Simulation summary

| formula | symmetry | method | result | measured |
|---|---|---|---|---|
| LuNi | Pnma | vdW-DF3-opt2 | lattice constant a 6.819 Å; lattice constant b 4.052 Å; lattice constant c 5.281 Å | - |
| α-Na2B4O7 | P-1 | BEEF-vdW | lattice constant a 6.609 Å; lattice constant b 8.727 Å; lattice constant c 10.628 Å; cell angle α 93.28 degrees; cell angle β 94.63 degrees; cell angle γ 90.79 degrees | - |
| KAg2PS4 | I-42m, No. 121 | DFT (LDA) | lattice constant a 6.423 Å; lattice constant c 8.125 Å | a = 6.598, c = 8.155 Å (single crystal, 293 K, single-crystal X-ray diffraction) |
| alpha-strontium metatantalate | - | optB88-vdW | lattice constant a 11.101 Å; lattice constant b 7.667 Å; lattice constant c 5.636 Å | a = 11.013, b = 7.632, c = 5.621 Å (diffraction, on the paper's own axes) |
| gamma-silicon nitride | - | BEEF-vdW | lattice constant a 7.775 Å | a = 7.8 Å (γ, powder, X-ray diffraction) |
| gamma-copper(I) iodide | F-43m, No. 216 | DFT-PBE | lattice constant a 6.079 Å | a = 6.04 Å (cF8) |
| Ti4Ni2O | Fd-3m, No. 227 | r²SCAN+D4 | lattice constant a 11.254 Å | a = 11.3 Å (E9_3) |
| Pt2Al3 | P-3m1 | r²SCAN+D3 | lattice constant a 4.191 Å; lattice constant c 5.167 Å | a = 4.208, c = 5.172 Å (Ni2Al3 type) |
| CaSnO3 | Pnma | r²SCANh | lattice constant a 5.665 Å; lattice constant b 7.872 Å; lattice constant c 5.499 Å | a = 3.93 Å (E2_1 (perovskite type), on the paper's own axes) |
| KBaB5O9 | P21/c, No. 14 | r²SCAN+D4 | lattice constant a 6.677 Å; lattice constant b 14.451 Å; lattice constant c 8.408 Å; cell angle β 104.55 degrees | - |
| monoclinic nickel diphosphide | C2/c, No. 15 | DFT-r2SCAN | lattice constant a 6.479 Å; lattice constant b 5.572 Å; lattice constant c 5.593 Å; cell angle β 119.14 degrees | a = 6.374, b = 5.616, c = 5.629 Å (single crystal, 100 K, single-crystal X-ray diffraction, on the paper's own axes) |
| Ti4O7 | P-1 | r²SCAN0 | lattice constant a 5.633 Å; lattice constant b 6.925 Å; lattice constant c 7.080 Å; cell angle α 63.46 degrees; cell angle β 71.34 degrees; cell angle γ 75.84 degrees | a = 5.593 Å (X-ray diffraction, on the paper's own axes) |
| KSb | P21/c, No. 14 | r²SCAN-L | lattice constant a 7.203 Å; lattice constant b 6.964 Å; lattice constant c 13.420 Å; cell angle β 115.00 degrees | a = 7.156, b = 6.917, c = 13.355 Å (diffraction, on the paper's own axes) |
| BaTiSi3O9 | P-6c2 | BLYP | lattice constant a 6.768 Å; lattice constant c 9.938 Å | a = 6.643, c = 9.757 Å (benitoite) |
| Mo2N (dimolybdenum nitride) | I41/amd, No. 141 | PBE+U | lattice constant a 4.654 Å; lattice constant c 7.951 Å | a = 4.21, c = 8.06 Å (tetragonal) |
| L21 Pd2TiIn | - | BEEF-vdW | lattice constant a 6.492 Å | a = 6.365 Å |